Ca2ZnH3O3F3 (Cm) by HSE (remark: doubtful: it includes the strain energy of another functional's geometry) -> alloy formation enthalpy from the R3m parent compounds CaHOF and ZnHOF 6.309 meV atom⁻¹
tetragonal Co2CaSi2 (#139), (001) in-plane biaxial strain of +2.4%, no out-of-plane cell relaxation by HSE (remark: without LO-TO splitting) -> highest Γ-point phonon frequency 377 1/cm
trigonal GaB2N2As (#156) by r²SCAN+rVV10 -> volumetric mass density 4.712 g cm⁻³, mean nearest-neighbour distance 1.859 Å, a-axis length 2.646 Å, c 22.59 Å, average first-shell bond length around the As site 2.744 Å
Au5Pd (R32) by EAM (force field) (remark: without LO-TO splitting) -> highest Γ-point phonon frequency 137 1/cm
tetragonal CuY2La (#99) by BEEF-vdW -> average DOS within approximately ±0.2 eV of the Fermi level 1.529 states/eV per atom
triclinic BiAu6In3Sb2 (#1) by r²SCAN (remark: doubtful: the reference from which the result counts may be unsound) -> alloy formation enthalpy from the Pm parent compounds InAu2Sb and InAu2Bi -0.411 meV atom⁻¹
rhombohedral CdMgSTe (#160), biaxial ε_∥ = -1%, (0001) plane by PET-OMAD-S (machine-learned potential) -> volume per atom 28 A^3/atom
Ba2RuZnO6 (Fm-3m), -1% uniaxial strain along [111] by GGA-PBEsol (remark: not the ground state) -> volume per atom 13 A^3/atom
CoTe (P63/mmc) by PBEsol+DMFT -> max. long-lived d moment (PM state) 0.324 μ_B, maximum equal-time d-shell moment 1.402 μ_B, QP mass enhancement 1.631
rhombohedral bismuth telluride (Bi2Te3) (#160) by PET-MAD-S 1.6+D3(BJ) (machine-learned potential) -> isotropic average of the lattice thermal conductivity tensor at 300 K 2.110 W/(m·K), 300 K lattice thermal conductivity (LTC) transverse to the c axis 2.758 W/(m·K), κ_ph ∥ c at 300 K 0.815 W/(m·K), average lattice thermal conductivity of the isotopically pure crystal at 300 K 2.124 W/(m·K); vs observed: Bi2Te3 (R-3m): thermal conductivity = 1.5 W/(m K) (300 K, lattice part), thermal conductivity = 0.015 W/(cm K) (in the basal plane, 298 K); Bi2Te3 (rhombohedral, R-3m): thermal conductivity = 0.7 W/(m K) (along c, approximate value)
Pb4Se3Te (R-3m) by HSE -> theoretical minimum vertical band gap 0.889 eV
ZrTa3Si4Te4 (I4mm), +1.2% biaxial strain in the (001) plane by LDA -> theoretical bandgap 0.0 eV
orthorhombic TiZrN (#65) by rSCAN (remark: doubtful: it includes the strain energy of another functional's geometry) -> alloy formation enthalpy from the Pnnm parent compounds Zr2N and Ti2N 31.34 meV atom⁻¹
orthorhombic RhMo (#65), same cell size and shape as VRh by vdW-DF-cx -> theoretical bandgap 0.0 eV; vs observed: unstrained RhMo (phase not stated): band gap = 0 eV (a metal, no gap)
orthorhombic aluminum niobate (AlNbO4) (#30) by r²SCAN (remark: without LO-TO splitting) -> highest Γ-point phonon frequency 883 1/cm
hexagonal HgZnAg8Sr2 (#187) by PET-OMat-S (machine-learned potential) -> Debye temperature Θ_D from the average sound velocity 181.5 K
rhombohedral cadmium oxide (CdO) (#160) by HSE -> volume per atom 16 A^3/atom; vs observed: CdO (Fm-3m): volume = 12.95 Å³/atom (diffraction)
trigonal ReTiS2Te2 (#156) by HISS -> theoretical bandgap 0.0 eV
CdHgSeTe (R3m), +3% biaxial strain in the (0001) plane, other dimensions held by Stillinger-Weber (force field) -> lowest zone-center optical phonon frequency (negative if imaginary) 32.76 1/cm
tetragonal Cu2ZnY3 (#123) by optB88-vdW -> theoretical bandgap 0.0 eV
CaAuP (Cmcm) by HSE -> volume per atom 21 A^3/atom; vs observed: CaAuP (P63/mmc): volume = 20.47 Å³/atom (diffraction)
orthorhombic Al3Rh5 (#65) by PET-OMat-S (machine-learned potential) -> volume per atom 14 A^3/atom
tetragonal PtCs2F4Cl2 (#139), -1% uniaxial strain parallel to [001] by HSE -> theoretical minimum vertical band gap 3.559 eV
orthorhombic AgWNbTi (#47) by AM05 -> volume per atom 16 A^3/atom